Simulation summary

Within r2SCAN+rVV10, ScReNi₄ (F4̄3m) is found to have a ΔEf of -0.12 eV/atom.
Within hybrid DFT (HSE06), VTl2F4 (I4/mmm) (+2.4% biaxial strain in the (001) plane, other dimensions held) is found to have a total magnetic moment per atom of 0.43 Bohr magnetons per atom.
Within r2SCAN+SOC, Y2MoO2 (I4/mmm) (remark: not the ground state) is found to have a calculated band gap of 0.00 eV.
Within rVV10, TiMo₅Ir₂ (P4̄m2) is found to have a density of states within about 0.2 eV of the Fermi energy of 1.034 states/eV per atom.
Al₂HfO₅ (C2/c) was studied in DFT (PBEsol) (remark: doubtful), where its electron band mass equals 1.06 m_0.
orthorhombic osmium diboride (Pmmn) (under an applied pressure of 1.5 GPa) was studied in revTPSS, where its cell volume per atom equals 9.0 Å³ per atom. When OsB2 (Pmmn) at ambient pressure is measured, the volume is 9.18 Å³/atom (diffraction).
Rb₃ZnF₆ (P1̄) was studied in hybrid DFT (HSE06) (remark: doubtful: this method may have relaxed the cell to another structure than the given one; without LO-TO splitting), where its highest optical phonon frequency at Γ equals 506 cm-1.
BeAg₂TiSe₄ (I4̄) (under an applied pressure of 1 GPa) was studied in SevenNet-0 (machine-learned potential), where its softest optical mode frequency at q = 0 (negative if unstable) equals 16.17 cm-1.
Tl₂NaInF₆ (I4/m) was studied in DFT (PBEsol), where its ε∞ (isotropic average) equals 3.029, its directionally averaged long-wavelength refractive index equals 1.740 and its double refraction (ne − no) equals 0.009.
HfPd2Al (P63/mmc) was studied in PET-OMAD-S (machine-learned potential), where its Debye temperature (elastic) equals 302.7 K. Measurements on HfPd2Al (cubic Heusler, Fm-3m) find a Debye temperature of 177 K (calorimetric, heat capacity).
Within DFT (PBEsol), CaYZn₄ (F4̄3m) is found to have a cell volume per atom of 18.6 Å³ per atom.
Ni2In-type MnCoGe (+3% strain along the [112̄0] axis, no transverse cell relaxation) was studied in DFT (r2SCAN) (remark: without LO-TO splitting), where its highest optical phonon frequency at Γ equals 295 cm-1.